DFT results

Formula; Space group; Theory; Remark; Result; observed
wulfenite (PbMoO4); I41/a; vdW-DF2; -; "lattice parameter a 5.589 Å; c lattice constant 12.519 Å"; a = 5.435, c = 12.11 Å (wulfenite)
Pb5S2I6; C2/m; r²SCAN; -; "lattice parameter a 14.747 Å; cell parameter along the b axis 4.491 Å; c lattice constant 14.882 Å; unit-cell angle β 98.49 °"; a = 14.338, b = 4.437, c = 14.552 Å (single crystal, single-crystal X-ray diffraction, on the paper's own axes)
BaMn2As2; I4/mmm; BEEF-vdW; -; "lattice parameter a 4.158 Å; c lattice constant 13.498 Å"; a = 4.163, c = 13.448 Å (ThCr2Si2-type tetragonal, powder X-ray diffraction)
Y5Si3; P6_3/mcm; r2SCAN0; -; "lattice parameter a 8.447 Å; c lattice constant 6.393 Å"; a = 8.409, c = 6.342 Å (polycrystal, powder X-ray diffraction)
Sc5Pb3; P6_3/mcm; LAK; -; "lattice parameter a 8.620 Å; c lattice constant 6.263 Å"; a = 8.467, c = 6.158 Å (diffraction)
Ba3Ta2Se9; P2_1/c; BEEF-vdW; -; "lattice parameter a 7.493 Å; cell parameter along the b axis 12.701 Å; c lattice constant 17.937 Å; unit-cell angle β 96.99 °"; a = 7.358, b = 12.374, c = 17.593 Å (monoclinic Ba3TM2Se9 type, 273 K, single-crystal XRD, on the paper's own axes)
B2 TiOs; Pm-3m; HSE06+D3; -; lattice parameter a 3.033 Å; a = 3.07 Å (CsCl type)
La3Si2; P4/mbm; BLYP; -; "lattice parameter a 8.069 Å; c lattice constant 4.552 Å"; a = 7.87, c = 4.5 Å
chalcopyrite AgInSe2; I-42d; AM05; -; "lattice parameter a 6.085 Å; c lattice constant 11.920 Å"; a = 6.095, c = 11.69 Å (chalcopyrite, 298 K)
β-MgMoO4; C2/m; HSE06+D3; D3 may have made this false; "lattice parameter a 10.206 Å; cell parameter along the b axis 9.200 Å; c lattice constant 6.979 Å; unit-cell angle β 107.08 °"; -
monoclinic LaVO4; -; revPBE; -; "lattice parameter a 6.809 Å; cell parameter along the b axis 7.396 Å; c lattice constant 8.548 Å; unit-cell angle β 125.36 °"; b = 7.276, c = 6.724 Å (monoclinic monazite, 300 K, P21/n setting, powder XRD, on the paper's own axes)
L12 FePt3; Pm-3m; HSEsol; -; lattice parameter a 3.861 Å; a = 3.87 Å